formula; space group; system; theory; calculated largest energy gap near the Fermi level [eV]; calculated occupied-unoccupied gap [eV]; measured
iron trigallide (FeGa3); P42/mnm; Bi on the Ga site (Bi_Ga) (3-fold site), substitution level 1/24; HSE; 0.572; 0.572; -
wurtz-stannite Cu2CdSiS4; -; I on the S site (I_S) (site 1 of 3), substitution level 1/16; HSE; 1.987; 0.000; undoped Cu2CdSiS4 (orthorhombic, Pmn21): band gap = 2.45 eV
delafossite ScCuO2; R-3m; Pt on the Sc site (Pt_Sc), substitution level 1/7; r²SCAN; 1.056; 0.000; undoped ScCuO2 (3-layer polytype, R-3m): optical gap = 3.88 eV (powder, UV-vis absorption spectra)
Ba2SeTe; Pmmn; S substituting for Se, 1 in 8; HISS; 2.624; 2.624; -